First-principles data

With r²SCAN+rVV10, we obtain for Y5CdSi6Te18 in P321, No. 150 (remark: the magnetic order is undecided) a maximum magnetic moment on an individual atom of 0.05 μ_B, a magnetisation μ0M of 0.01 T and a spin polarization ratio at the Fermi energy (absolute value) of 63 %.
Calculations on CuNiS4 in P21/c, No. 14 with r2SCAN yield a maximum magnetic moment on an individual atom of 1.21 μ_B, a magnetisation μ0M of 0.00 T, a spin polarization ratio at the Fermi energy (absolute value) of 0.00 % and an E(lowest non-FM order) − E(FM) of -28 meV per magnetic atom.
With r2SCAN, we obtain for Cu2Re3N6 in P63/mcm, No. 193 a maximum magnetic moment on an individual atom of 0.20 μ_B, a magnetisation μ0M of 0.00 T, a spin polarization ratio at the Fermi energy (absolute value) of 0.00 % and an E(lowest non-FM order) − E(FM) of -8 meV per magnetic atom.
With r²SCAN+U, we obtain for Mg3RuW4O16 in P-1 a maximum magnetic moment on an individual atom of 0.98 μ_B, a magnetisation μ0M of 0.00 T and an E(lowest non-FM order) − E(FM) of -80 meV per magnetic atom.
With r2SCAN, we obtain for Li3EuNb20O31N in P1, No. 1 (remark: the magnetic order is undecided) a maximum magnetic moment on an individual atom of 6.56 μ_B, a magnetisation μ0M of 0.08 T and an E(lowest non-FM order) − E(FM) of -4 meV per magnetic atom.
Calculations on Co2NbAl in Cmcm, No. 63 with r2SCAN yield a maximum magnetic moment on an individual atom of 1.19 μ_B, a magnetisation μ0M of 0.44 T, a spin polarization ratio at the Fermi energy (absolute value) of 100 % and an E(lowest non-FM order) − E(FM) of 64 meV per magnetic atom. Measurements on Co2NbAl (Fm-3m) find a saturation moment per atom of 0.338 μB (at 4.2 or 5 K). Measurements on Co2NbAl (Fm-3m) find an ordered moment of 0.67 μB (for Co).
Calculations on La2NiSiO6 in R-3 with r2SCAN yield a maximum magnetic moment on an individual atom of 1.66 μ_B, a magnetisation μ0M of 0.00 T and an E(lowest non-FM order) − E(FM) of -8 meV per magnetic atom.
With r2SCAN, we obtain for Co4Zn2N in Cmmm, No. 65 a maximum magnetic moment on an individual atom of 1.57 μ_B, a magnetisation μ0M of 0.81 T, a spin polarization ratio at the Fermi energy (absolute value) of 43 % and an E(lowest non-FM order) − E(FM) of 6 meV per magnetic atom.